* Hg₃AsSe₄I (P6₃mc), at 4.5 GPa: DFT-PBEsol calculated electronic band gap 1.03 eV; vs observed: Hg3AsSe4I (P63mc): optical gap 2.13 eV (taken as an indirect gap, at an unstated temperature, from a Tauc plot of absorption, on a single crystal)
* Na4B2O5 (C2/c), -1% biaxial strain in the (100) plane: DFT-PBE average volume per atom 11.7 Å³ per atom; vs observed: unstrained Na4B2O5 (C2/c): volume 11.42 Å³/atom (diffraction)
* Ba₂ZrPbO₆ (P4/mmm), +1% isotropic strain within the (110) plane: DFT-PBE elastic strain energy 2.372 meV/atom, half-trace of the in-plane stress tensor (compression negative) 2.536 GPa
* rutile RuO₂, -1.2% isotropic strain within the (001) plane: DFT-PBEsol average volume per atom 10.1 Å³ per atom; vs observed: unstrained RuO2 (P42/mnm): volume 10.45 Å³/atom (diffraction)
* Ti2CSi (R-3m): PET-MAD-S 1.6 (machine-learned potential) (remark: without LO-TO splitting) top zone-centre optical mode 621 1/cm
* Nb₃ZrN₄ (C2/m): DFT (LDA) DOS within ~0.2 eV of EF 0.315 states/eV per atom
* Mo₂S₃Se, sheet, uniaxial strain εxx = +0.75%, x ∥ shortest lattice vector: DFT-r2SCAN average electron effective mass 0.45 m0
* Mg3ZnO4 (R-3m): SevenNet-l3i5 (machine-learned potential) C44 68.18 GPa, VRH Poisson's ratio 0.266, longitudinal sound speed in the polycrystalline material 7.718 km/s, shear sound speed (polycrystalline) 4.360 km/s, Debye temperature (elastic) 675.2 K
* Ta2Se5 (Cmmm): MS2 (remark: doubtful: it includes the strain energy of another functional's geometry) E_f -0.33 eV per atom
* CaGaGeH (P3m1): DFT-PBE (remark: without LO-TO splitting) top zone-centre optical mode 1158 1/cm
* HfZr2SiO8 (C222): SevenNet-0 (machine-learned potential) average volume per atom 13.1 Å³ per atom
* epsilon-TaN (P6̄2m): rev-vdW-DF2 (remark: doubtful: the k-mesh, or the interpolation on it, may be too coarse) DOS within ~0.2 eV of EF 0.094 states/eV per atom